DFT results

Task: estimate the r²SCAN+rVV10 result for ordered Ga₀.₅Sc₀.₅N (P3m1, no. 156).
Answer: CBM effective mass 0.47 m_0

Q: What does DFT (PBEsol) give for MoCaPb₂O₆ (Fm3̄m, no. 225) (lattice fixed to that of Ba₂CaMoO₆)?
A: The calculated direct band gap is 1.700 eV.

Task: estimate the DFT (PBEsol) result for Al₂GaN₃ (P3m1, no. 156) ((112̄0) biaxial strain, ε = +1%).
Answer: cell volume per atom 11 A^3/atom

Task: estimate the SevenNet-l3i5 (machine-learned potential) result for a 2D sheet of SnSe.
Answer: average in-plane Young's modulus of the sheet 22.16 N/m

Q: What does PET-OMat-S (machine-learned potential) give for MoNbGe₂Si₂ (F222, no. 22)?
A: The incompressibility is 169 GPa.

Task: estimate the MACE-MPA-0 (machine-learned potential) result for TiSiO₄ (I4₁md, no. 109).
Answer: cell volume per atom 9 A^3/atom

Task: estimate the PBE+U result for Ni₆AgErO₈ (R3̄, no. 148).
Answer: ΔH_f -1.2 eV/atom

Task: estimate the SCAN result for MnVTa₂ (P2/m, no. 10) ((001) biaxial strain, ε = -2%).
Answer: N(E) within ~0.2 eV of E_F 0.939 states/eV per atom and ⟨v_F⟩ 3.830 10⁵ m/s

Q: What does DFT (PBEsol) give for Cr (Im-3m) (remark: doubtful)?
A: The cell volume per atom is 11 A^3/atom.
In the lab, it shows a volume of 11.99 Å³/atom (diffraction).

Task: estimate the DFT (PBEsol) result for AuLiSe (P6₃/mmc, no. 194) (lattice fixed to that of LiAuTe).
Answer: average nearest-neighbour interatomic distance 2.861 Å and mean distance d_avg of the 3 nearest atoms from the Se site 2.668 Å

Task: estimate the SCAN result for SnPb₃SeTe₃ (P4/mmm, no. 123).
Answer: elastic stiffness c44 15.67 GPa, isotropic Poisson ratio (VRH) 0.252, polycrystalline longitudinal sound velocity 3.275 km s⁻¹, transverse elastic wave velocity in the polycrystal 1.886 km s⁻¹ and Debye temperature from elastic constants 195.6 K

Q: What does r2SCAN meta-GGA give for TaTiSi2 (Cmmm) (-2% biaxial strain in the (001) plane)?
A: The N(E) within ~0.2 eV of E_F is 0.463 states/eV per atom.

Task: estimate the rev-vdW-DF2 result for PdTe₂ (P3̄m1, no. 164).
Answer: cell volume per atom 25 A^3/atom
Experiment gives it a volume of 23.90 Å³/atom (113 K, diffraction).

Task: estimate the PBE+D3(BJ) result for In2Ga2Se3Te (P3m1).
Answer: incompressibility 28 GPa

Task: estimate the DFT-LDA result for Mn5S8 (C2/m).
Answer: calculated electronic band gap 0.0 eV

Q: What does DFT (PBE) give for Al₃AsSb₂ (P3m1, no. 156) (lattice fixed to that of Ga₃AsSb₂)?
A: The calculated electronic band gap is 0.3 eV.